GdOBr in P4/nmm, under biaxial strain of -1% in the (001) plane
functional: PBE+D3(BJ)
volume: 20.1 Å³/atom

Li2O in Fm-3m
functional: PBE
volume: 8.3 Å³/atom
expt.: volume = 8.18 Å³/atom (diffraction)